First-principles data

## ZrSiS in #129
r²SCAN results
energy of formation: -1.36 eV per atom

## anticotunnite Na2S
rev-vdW-DF2 results
energy of formation: -1.11 eV per atom
experiment: Na2S (Fm-3m): formation enthalpy = -365 kJ/mol, or -1.26 eV/atom (298 K, thermochemical tables)

## Fe5Pt4 in #139
r²SCAN results
energy of formation: -0.25 eV per atom

## Y3MnNi8 in #160
r²SCAN results
energy of formation: -0.34 eV per atom

## In3GaO6 in #206
HSE results
energy of formation: -1.67 eV per atom

## HfNb3C4 in R-3m
r²SCAN results
energy of formation: -0.76 eV per atom

## Hf3Rh4Si4 in #71
r²SCAN results
energy of formation: -1.05 eV per atom

## Sc7Pt2Te2 in #44
r²SCAN+rVV10 results
energy of formation: -1.06 eV per atom